Compound	Space group	Case	Theory	Computed VBM–CBM gap [eV]	expt.
(001) tetragonal lithium oxide Li2O surface	P4_2/mnm	13.8 Å thick film	HSE	4.48	bulk Li2O (Fm-3m): optical gap = 6.6 eV (optical absorption)
rhombohedral intermetallic SrRh2Zn	R-3m	-	HSE	0.00	-
CaFe2SiP	I4mm	(100) surface, 7.7 Å film	WC	0.00	-
(10-11) rhombohedral intermetallic Mg2Hf2Pt3 surface	R-3m	3.9 Å thick film	HSE	0.00	-
tetragonal Pb5S4Se	I4/m	-	HSE	0.87	-
(001) tetragonal intermetallic ThPt2 surface	I4/mmm	7.2 Å thick film	SOGGA	0.00	bulk ThPt2 (I4/mmm): band gap = 0 eV (metallic, no gap)
(10-10) NiAs-type AlP surface	P6_3/mmc	12.4 Å thick film	HSE12	0.00	bulk AlP (phase not stated): band gap = 2.45 eV (approximate)
(100) monoclinic SbTeSe surface	C2/m	18.8 Å thick film	HSE	0.00	-
monoclinic hafnium tin sulfide HfSnS4	P2_1/m	isolated sheet, N = 2 layers	GGA-PBEsol	1.25	-
Zn6Te5Se	I222	-	HSE	1.31	-
intermetallic Nb2IrPd	-	thin film exposing the (110) face, thickness of about 8 Å, with substitution of the outermost Nb by Ta	vdW-DF2	0.00	-
(11-20) hexagonal intermetallic ZrAuCu surface	P-6m2	6.7 Å thick film	r²SCAN+SOC	0.00	-
(110) orthorhombic Si2CGe surface	Fmm2	13.0 Å thick film	GGA-PBEsol	0.16	-
(100) tetragonal hafnium nickel silicide HfNi2Si2 surface	P4/nmm	5.5 Å thick film	HISS	0.00	-
tetragonal intermetallic RhBi4	P4/nbm	-	rev-vdW-DF2	0.00	RhBi4 (hexagonal): band gap = 0 eV (a metal, no gap)
orthorhombic In2Al2PAs3	Cmm2	-	GGA-PBEsol	0.84	-
tetragonal Y2O2BrI	P4mm	isolated sheet, 1L	HSE06+D3	4.53	-
(101) tetragonal intermetallic V5W4Cr surface	P4/mmm	11.8 Å thick film	HSE	0.00	-
tetragonal scandium hafnium germanide Sc2HfGe2	P4/mbm	-	MVS	0.00	-
MgSc4Ag	P4/mmm	(101) surface, 12.6 Å film	r²SCAN	0.00	-
monoclinic GeO2	P21/c	-	HISS	5.37	GeO2 (rutile, P42/mnm): band gap = 4.68 eV (10 K, optical absorption)
rhombohedral titanium telluride TiTe2	R-3m	isolated sheet, N = 2 layers	DFT-LDA	0.00	bulk TiTe2 (P-3m1): band gap = 0 eV (metallic, no gap)
monoclinic YScMn2CSi2	Cm	-	HSE	0.00	-
KTlCdSnTe4	I222	(010) surface, 4.2 Å film	r²SCAN	1.19	-
tetragonal Ti4CO	I4_1md	-	r²SCAN+D3(BJ)	0.00	-
beta-As2Te3	R-3m	isolated sheet, 1L	PBEsol+D3	0.56	bulk As2Te3 (C2/m): band gap = 1.0 eV (298 K)
Mn4Co3Ni	I4/mmm	(100) surface, 8.0 Å film	HSE	0.00	-
Sn2Se3	R-3c	(0001) surface, 13.0 Å film	HSEsol	0.61	-
monoclinic Pb2GeTe3	C2/m	-	r²SCAN0	1.54	-
(100) orthorhombic BiPO4 surface	Cmcm	3.5 Å thick film	r²SCAN	3.65	BiPO4 (P21/c): optical gap = 3.8 eV (from a Tauc plot for an indirect gap, at an unstated temperature, by diffuse reflectance, on a powder)
monoclinic mercury vanadium oxide Hg2V2O7	C2/m	-	vdW-DF3-opt1	1.69	-
Y2Ge3N4O3	-	(100) film, about 8 Å thick (on the ordered crystal's own axes), with Sb for the outermost N	HSE03	0.52	-